DFT results

SevenNet-l3i5 (machine-learned potential) gives cubic antiperovskite Cu3NPd (+1.5% isotropic strain within the (110) plane) a strain energy per atom of 3.193 meV/atom and a mean in-plane normal stress in the tension-positive convention of 2.937 GPa. When O4TaY (P2/c) at ambient pressure is measured, the volume is 12.25 Å³/atom (diffraction). GGA-PBE predicts that M'-type O4TaY (at 2.5 gigapascals) has an average volume per atom of 12.4 Å^3/atom. GGA-PBE predicts that Cl2LaP2Ta in #166 (at 2 gigapascals) has a unit-cell edge length a of 4.706 Å, a cell parameter along the c axis of 21.14 Å, a density of 5.560 g cm⁻³, a nearest-neighbor distance averaged over all atoms of 2.591 Å, a minimum first-shell coordination distance d_min of La of 2.951 Å and a longest La bond length in the first coordination shell of 3.197 Å. SevenNet-l3i5 (machine-learned potential) predicts that wurtzite BeO (-1.5% strain applied along the [0001] axis) has a strain energy per atom of 2.169 meV/atom and an axial stress under uniaxial loading (tensile positive) of -6.635 GPa. HSE gives Ge2O6TiZr in #25 a calculated energy gap of 2.65 eV. Experimentally, Br2Pb (Pnma) has a band gap of 4.23 eV (from exciton spectrum). r²SCAN+rVV10 predicts that Br2Pb in #166 has a calculated energy gap of 2.90 eV. Experimentally, unstrained AuITe2 (Pmma) has a volume of 30.24 Å³/atom (diffraction). GGA-PBEsol gives AuITe2 in #51 (-1.6% strain applied along the [010] axis) an average volume per atom of 29.7 Å^3/atom. r²SCAN gives F18Ni2Sr2Zn5 in #2 a highest spin moment of any atom of 1.760 Bohr magnetons. revTPSS gives Cu4MgSn in #216 a density of states within about 0.2 eV of the Fermi energy of 0.155 states/eV per atom. optB86b-vdW predicts that GePb in #216 (remark: without LO-TO splitting) has an ω_max(Γ) of 176 cm-1. Measurements on O2Zr (P42/nmc) at ambient pressure find a volume of 11.13 Å³/atom (diffraction). rigid-ion Morse (force field) predicts that O2Zr in #137 (at 3 gigapascals) (remark: doubtful) has an average volume per atom of 10.9 Å^3/atom. r²SCAN gives Ba2BiNbO6 in #123 a formation energy per atom of -2.55 eV atom⁻¹. GGA-PBE gives AuPd in #166 (-1% isotropic strain within the (10-10) plane) an average volume per atom of 16.6 Å^3/atom. SevenNet-0 (machine-learned potential) gives Hf2Ti2TaN5 in R3m a C44 of 145.5 GPa, a Hill-averaged Poisson ratio of 0.357, a polycrystalline longitudinal sound velocity of 6.065 km/s, a transverse acoustic velocity vT in polycrystalline form of 2.860 km/s and a Debye temperature from elastic constants of 435.1 K. PET-OMAD-S (machine-learned potential) predicts that MgSSeZn in #156 has a lowest ω_opt(Γ) (< 0 if imaginary) of 37.84 cm-1. rev-vdW-DF2 predicts that Pd4Au3Ag2Sn3 in P-3m1 (-1.2% biaxial strain in the (11-20) plane) has a density of states within about 0.4 eV of the Fermi energy of 0.402 states/eV per atom.